First-principles data

Experiment gives LaNbO4 (C2/c) an optical gap of 4.35 eV (from a fit that allows for excitons, at an unstated temperature, by diffuse reflectance, on a powder). We ran PBE on lanthanum niobium oxide (LaNbO4) (P-4m2) and found that its theoretical band-gap energy is 1.4 eV.
When ordered AgInSe0.5Te1.5 (Amm2) is calculated with r2SCAN+rVV10 (remark: doubtful: it includes the strain energy of another functional's geometry), the ΔE relative to the C2 configuration is 65.92 meV/atom.
When Al3PAs2 (I-4m2) (-2.25% uniaxial strain along [100]) is calculated with r2SCAN, the volume per atom is 22 A^3/atom.
When ordered Sn0.25Ge0.25Si0.5O2 (Pm) (-0.75% biaxial strain in the (001) plane) is calculated with PBEsol, the largest Si–ligand distance in the first coordination shell is 1.846 Å and the out-of-plane strain normal to (001) is 0.807 %.
When indium gallium aluminum arsenide (InGaAlAs3) (P3m1) is calculated with SevenNet-0 (machine-learned potential), the volume per atom is 26 A^3/atom.
When NbW3Mo2 intermetallic (Amm2) (+0.75% uniaxial strain along [010]) is calculated with r2SCAN, the density of states N(E) averaged over approximately EF ± 0.2 eV is 0.412 states/eV per atom, the ΔE vs. the undeformed cell is 0.865 meV/atom and the longitudinal stress in uniaxial tension (+) or compression (−) is 2.507 GPa.
When FeCo8Ni intermetallic (P3m1) is calculated with PET-OMat-S (machine-learned potential), the Voigt–Reuss–Hill shear modulus is 86.90 GPa, the E_Hill is 215.1 GPa, the C11 is 276.2 GPa, the C12 is 104.0 GPa, the C13 is 49.96 GPa and the C33 is 272.4 GPa.
When a sheet of InGaTe2 is calculated with revTPSS (remark: doubtful), the conduction band minimum below the vacuum level is 3.9 eV.